First-principles data

Task: estimate the DFT-PBE result for SnPbSi₂O₈ (#47) (remark: doubtful: the gap is so narrow that the bands may be crossed or inverted).
Answer: computed band gap 0.09 eV

Measurements on unstrained HfSe2 (CdI2-type layered hexagonal, P-3m1) find a band gap of 1.22 eV (single crystal, 300 K, optical absorption).
Q: What does GW (G0W0@PBE) give for 1T-HfSe₂ (#164) (+1% biaxial strain in the (0001) plane, other dimensions held)?
A: The computed band gap is 0.95 eV.

Task: estimate the DFT (LDA) result for Sr₂TiMnO₆ (#225) (remark: not the ground state).
Answer: computed band gap 0.51 eV

Q: What does GFN1-xTB (tight binding) give for GeSi₄C₅ (#156)?
A: The computed band gap is 2.31 eV.